Computed values

Compound & Space group & Case & Functional & Remark & Result & observed \\
\hline
orthorhombic K2VI3F & Immm & - & HSEsol & - & magnetic moment 0.43 μB/atom & - \\
trigonal MgAu3In2 & P-3m1 & - & GGA-PBEsol & doubtful: it relaxed to a cell whose proportions differ from the given one's by over 8% & N(E) within ~0.2 eV of EF 0.337 states/eV per atom; direction-averaged Drude plasma frequency 7.489 eV; Drude ħω_p (ab-plane component) 7.455 eV; c-axis unscreened plasma energy 7.557 eV; ⟨ρλ⟩ (orientational average) 10.66 10⁻¹⁶ Ω m²; in-plane ρλ product 10.84 10⁻¹⁶ Ω m² & - \\
monoclinic Pd4AuIn & C2/m & - & PET-MAD-S 1.6 (machine-learned potential) & - & lowest zone-center optical phonon frequency (negative if imaginary) 91.94 1/cm & - \\
tetragonal NiAg2Si & I-4m2 & - & r²SCAN & doubtful: it relaxed to a cell whose proportions differ from the given one's by over 8% & formation enthalpy 0.22 eV per atom & - \\
La2AlSn & Amm2 & - & HSE & - & lowest zone-center optical phonon frequency (negative if imaginary) 90.38 1/cm & - \\
Ti2C & P-3m1 & - & SevenNet-l3i5 (machine-learned potential) & - & atomic volume 13.3 Å³ per atom & - \\
BiSbOS2 & P4/nmm & +3% biaxial strain in the (001) plane & rVV10 & - & lowest zone-center optical phonon frequency (negative if imaginary) -160.3 1/cm & - \\
tetragonal MgZn2O3 & I-4m2 & at 6 GPa & SCAN & - & calculated band gap 1.98 eV & MgZn2O3 (alloy, P63mc): band gap = 3.99 eV (film, optical transmission) \\
rhombohedral In4BP4Sb & R3m & at 3 GPa & GGA-PBEsol & doubtful & N(E) within ~0.2 eV of EF 0.145 states/eV per atom & - \\
cubic silicon & Ia-3 & at 3 GPa & LDA & - & atomic volume 17.3 Å³ per atom & Si (Ia-3) at ambient pressure: volume = 18.26 Å³/atom (diffraction) \\
tetragonal Ta8AlGaGe2 & P422 & - & HSE & - & bulk elastic modulus 211 GPa & - \\
La2CN2O2 & P-3m1 & - & GGA-PBEsol & - & formation enthalpy -2.19 eV per atom & - \\
tetragonal AgInCl4 & I-4 & at 1.5 GPa & HSE & - & atomic volume 28.4 Å³ per atom & - \\
rhombohedral Ga5PN3Sb & R3m & - & GGA-PBEsol & - & N(E) within ~0.2 eV of EF 0.159 states/eV per atom & - \\
rhombohedral aluminum monoxycarbide & R-3m & - & r²SCAN & - & calculated direct band gap 1.220 eV & - \\
tetragonal Zn2SiGeSb4 & I-4 & - & HSE & - & calculated band gap 0.74 eV & - \\
SnSiO4 & C2221 & - & r²SCAN & - & lowest zone-center optical phonon frequency (negative if imaginary) 60.86 1/cm & - \\
BaZnTe2O7 & Ama2 & at 5 GPa & r²SCAN & - & lowest zone-center optical phonon frequency (negative if imaginary) 64.81 1/cm; average ε∞ 4.082; isotropically averaged refractive index n(λ → ∞) 2.020 & - \\
rhombohedral ordered InAs0.8Sb0.2 & R3m & - & LDA & - & formation enthalpy -0.16 eV per atom & - \\
A15 V3Pd & Pm-3n & - & SCAN & - & atomic volume 13.4 Å³ per atom & volume = 13.96 Å³/atom (diffraction) \\
monoclinic ordered GaAs0.25P0.75 & Cm & - & PET-OMAD-S (machine-learned potential) & - & GH 42.07 GPa; Young's modulus (Voigt–Reuss–Hill average) 106.2 GPa; ω_max(Γ) of the simulation cell 348.6 1/cm; enthalpy of mixing ΔH_mix from the P63mc end members GaAs and GaP 4.800 meV per atom; Hill-averaged Poisson ratio 0.263; theoretical Vickers hardness (Hv, empirical model) 6.352 GPa & - \\
rhombohedral NaAgF6 & R-3 & +1% uniaxial strain along [1-100] & GGA-PBEsol & without LO-TO splitting & top zone-centre optical mode 623 1/cm & - \\
trigonal MgHgZnSe3 & P3m1 & -3% biaxial strain in the (11-20) plane, other dimensions held & mTASK & - & calculated band gap 1.56 eV & - \\
LiRhSe2 & P-3m1 & - & GGA-PBEsol & - & bulk elastic modulus 63 GPa & - \\
rhombohedral KAl2BiO6 & R3 & at 8 GPa & r²SCAN & - & lowest zone-center optical phonon frequency (negative if imaginary) 179.9 1/cm & - \\
TiSi2C3 & P3m1 & - & LDA & doubtful: it includes the strain energy of another functional's geometry & formation enthalpy -0.15 eV per atom & - \\
LiYPdSi & F-43m & - & SevenNet-0 (machine-learned potential) & - & GH 10.13 GPa; Young's modulus (Voigt–Reuss–Hill average) 29.28 GPa; elastic stiffness c11 94.20 GPa; elastic stiffness c12 86.79 GPa; elastic stiffness c44 19.31 GPa; Hill-averaged Poisson ratio 0.445 & - \\
Al3InSe4 & Pm-3m & +0.8% uniaxial strain along [110] & HSE & - & calculated band gap 0.00 eV & - \\
Mn2FeGa & F-43m & - & PET-OMat-S (machine-learned potential) & - & formation enthalpy -0.08 eV per atom & - \\
rhombohedral ordered GaP0.5As0.5 & R-3m & - & N12-SX & - & calculated band gap 1.30 eV & GaP0.5As0.5 (alloy, F-43m): band gap = 2.05 eV \\
orthorhombic Mn3Mo & Immm & -0.8% biaxial strain in the (001) plane & PBEsol+DMFT & - & calculated band gap 0.00 eV & - \\
hexagonal ordered Si0.5Ge0.5 & P63mc & - & HSE & - & calculated direct band gap 1.389 eV & - \\